C2H4O2SSe (#7), at 6 GPa | r2SCAN+D3(BJ) (remark: without LO-TO splitting) | highest optical phonon frequency at Γ 3257 cm-1
C6H16ClN (#159), at 0.5 GPa | HSE06+D3(BJ) | calculated minimum direct band gap 7.563 eV
C3H6N6O5 (#14) | HSE06+D3(BJ) (remark: doubtful) | average electron effective mass 7.02 m_0
Co2Pt (#164), -1% biaxial strain in the (0001) plane | r2SCAN-L (remark: doubtful) | elastic strain energy 3.993 meV per atom
stishovite (SiO2) (P42/mnm) | r2SCANh | calculated minimum direct band gap 7.327 eV [lab value: optical gap 8.75 eV (single crystal, 290 K, optical absorption threshold)]
Ta6IrRh (#200) | MGGAC | calculated energy band gap 0.0 eV
AsSe2 (C2) | GLLB-SC | average electron effective mass 1.01 m_0
VNbFe4 (F-43m) | DFT-PBEsol (remark: doubtful) | D(E) averaged from about 0.2 eV below to about 0.2 eV above EF 1.385 states/eV per atom | electron spin polarization in an energy window around EF -0.29 % | VRH shear modulus G 114.6 GPa | aggregate Young's modulus Y (VRH) 291.0 GPa | elastic tensor component C11 336.9 GPa | elastic tensor component C12 147.0 GPa
WMo4Si3 (#140) | DFT-r2SCAN (remark: doubtful: two programs disagree under PBEsol) | extinction coefficient at 589 nm 2.872
NaHg2GaS4 (I-42m), +1.5% biaxial strain in the (001) plane | DFT-HSE06 | average electron effective mass 0.16 m_0
Tl2MnGeTe4 (#121) | DFT-HSE06 | net magnetic moment μ 0.0 μB/atom
NaLu2NbO6 (#14) | DFT-PBEsol (remark: without LO-TO splitting) | highest optical phonon frequency at Γ 738 cm-1
Fe5CoRh2 (P42/mmc) | DFT-r2SCAN | net magnetic moment μ 2.3 μB/atom
CTe2 (#60), at 1 GPa | evGW0@r2SCAN | calculated minimum direct band gap 1.609 eV
MgSc2Se2Te2 (#5), on the lattice of MgAl2Se2Te2 | PET-MAD-S 1.6 (machine-learned potential) | VRH shear modulus G 7.26 GPa | aggregate Young's modulus Y (VRH) 20.51 GPa | Poisson's ratio (Voigt–Reuss–Hill average) 0.413 | longitudinal wave speed cL in a polycrystal 3.377 km s⁻¹ | polycrystalline transverse sound velocity 1.299 km s⁻¹ | Debye temperature derived from elastic moduli 142.6 K
Co (#213), -3% biaxial strain in the (110) plane | DFT-HSE06 | net magnetic moment μ 1.9 μB/atom [lab value: unstrained Co (P63/mmc): saturation moment per atom 1.72 μB (extrapolated to 0 K)]
Cs3RbSe2 (#115) | SCAN+rVV10 | formation energy -1.3 eV/atom
V2Pt2S6TeSe (#8) | DFT-HSE06 | D(E) averaged from about 0.4 eV below to about 0.4 eV above EF 0.209 states/eV per atom | electron spin polarization in an energy window around EF 23.31 % | largest local magnetic moment (spin contribution) 1.422 μ_B
Ba2GaO3Br (P4/nmm), at 3 GPa | DFT-HSE06 | average volume per atom 18 Å³ per atom
Ag2ZnCl4 (#40) | vdW-DF2 | average electron effective mass 0.37 m_0
SnBr2O3S2 (P3121) | r2SCAN+D3(BJ) | density ρ 3.775 g/cm^3 | ⟨dNN⟩ 1.887 Å | a-axis length 6.760 Å | cell length c 13.02 Å | mean radius of the first coordination shell around the bromine site 2.476 Å
Ca6HfS8 (Fm-3m) | DFT-HSE06 | average electron effective mass 0.54 m_0
FeAl (Pnma) | PBEsol+SOC | net magnetic moment μ 0.9 μB/atom
Hg2Cd4S3Se3 (#156) | DFT-HSE06 | calculated minimum direct band gap 0.972 eV | directional harmonic mean hole mass ⟨1/mh*⟩⁻¹ 0.261 m_0
Ru5CoNi2 (#139) | DFT-r2SCAN | D(E) averaged from about 0.2 eV below to about 0.2 eV above EF 1.072 states/eV per atom | electron spin polarization in an energy window around EF 4.65 % | largest local magnetic moment (spin contribution) 1.725 μ_B
B-Ta2O5 | DFT-HSE06 | a-axis length 12.82 Å | b-axis lattice constant 4.875 Å | cell length c 5.536 Å | density ρ 8.724 g/cm^3 | ⟨dNN⟩ 1.890 Å | cell angle beta (conventional cell) 103.5 deg [lab value: a = 12.785, b = 4.854, c = 5.528 Å (X-ray powder diffraction, on the paper's own axes); Ta2O5 (rhombic): density 8.2 g/cm³]
Ti2MnFePt2Al2 (#115) | MACE-MPA-0 (machine-learned potential) | elastic tensor component C44 105.1 GPa | Poisson's ratio (Voigt–Reuss–Hill average) 0.339 | longitudinal wave speed cL in a polycrystal 5.048 km s⁻¹ | polycrystalline transverse sound velocity 2.489 km s⁻¹ | Debye temperature derived from elastic moduli 346.6 K
Ti2WAl2 (C2/m) | HSEsol | D(E) averaged from about 0.2 eV below to about 0.2 eV above EF 0.471 states/eV per atom
Ga6Al2Se5S3 (#156) | rev-vdW-DF2 | directional harmonic mean hole mass ⟨1/mh*⟩⁻¹ 0.388 m_0
L12 Au3Cu, -1% biaxial strain in the (110) plane | EAM (force field) | average volume per atom 15 Å³ per atom [lab value: unstrained Au3Cu (Pm-3m): volume 15.76 Å³/atom (diffraction)]
Sr2RhCoSi2 (#115) | DFT-PBEsol | D(E) averaged from about 0.2 eV below to about 0.2 eV above EF 0.528 states/eV per atom
NbSn3Se8 (#156) | DFT-HSE06 (remark: doubtful: the average over energy may be far from the value at the Fermi level itself, and can even change the other way) | D(E) averaged from about 0.4 eV below to about 0.4 eV above EF 0.161 states/eV per atom